Rb2WCl6 (C2/m)
functional: r2SCAN+U+rVV10
Néel temperature TN: 6.2 K
T_ord (mean field): 9.0 K
spin wave (SW) bandwidth WSW: 3.2 meV
maximum magnon propagation speed: 2.2 km s⁻¹
minimum spin-wave velocity: 0.64 km s⁻¹

Mn2CrTaO6 (R3)
functional: r2SCAN meta-GGA
Néel temperature TN: 62 K
T_ord (mean field): 107 K
paramagnetic Curie temperature θp: -238 K
spin wave (SW) bandwidth WSW: 26 meV
maximum magnon propagation speed: 3.1 km s⁻¹
minimum spin-wave velocity: 2.1 km s⁻¹

La2CoPtN (P4/mmm)
functional: r2SCAN meta-GGA
Néel temperature TN: 339 K
maximum magnon propagation speed: 71 km s⁻¹
minimum spin-wave velocity: 40 km s⁻¹

CaFeCoAs2 (I-4m2)
functional: r2SCAN meta-GGA
Néel temperature TN: 433 K
T_ord (mean field): 720 K
paramagnetic Curie temperature θp: -762 K

TiVCr (I4mm)
functional: r2SCAN meta-GGA
Néel temperature TN: 879 K
T_ord (mean field): 1450 K
paramagnetic Curie temperature θp: -2260 K
spin wave (SW) bandwidth WSW: 522 meV
maximum magnon propagation speed: 120 km s⁻¹
minimum spin-wave velocity: 100 km s⁻¹

Zr4Fe3Ru (P4/mmm)
functional: r2SCAN meta-GGA
remark: With all its spins parallel, the crystal lies 14 meV per spin above this order in r2SCAN, which is far less than in the model. So its spins don't follow the model, and none of these values can be relied on
Néel temperature TN: 529 K
T_ord (mean field): 708 K
paramagnetic Curie temperature θp: 381 K
spin wave (SW) bandwidth WSW: 383 meV

TiFeSn (Pnma)
functional: r2SCAN meta-GGA
Néel temperature TN: 223 K
T_ord (mean field): 408 K
paramagnetic Curie temperature θp: 70 K
spin wave (SW) bandwidth WSW: 275 meV
maximum magnon propagation speed: 37 km s⁻¹

LaTi2Ga4 (I4/mmm)
functional: r2SCAN meta-GGA
Néel temperature TN: 184 K
T_ord (mean field): 358 K
spin wave (SW) bandwidth WSW: 273 meV
minimum spin-wave velocity: 13 km s⁻¹

NaLiFe2P2 (P4mm)
functional: r2SCAN meta-GGA
Néel temperature TN: 191 K
minimum spin-wave velocity: 9.5 km s⁻¹

LiMnAs (P4/nmm)
functional: r2SCAN meta-GGA
Néel temperature TN: 323 K
maximum magnon propagation speed: 31 km s⁻¹
expt.: Néel temperature 373.8 K (by neutron diffraction, on a powder)

Nb6FeAl (Pm-3)
functional: r2SCAN meta-GGA
Néel temperature TN: 203 K
T_ord (mean field): 300 K
paramagnetic Curie temperature θp: -467 K

Sc2TiAl3 (Imma)
functional: r2SCAN meta-GGA
Néel temperature TN: 209 K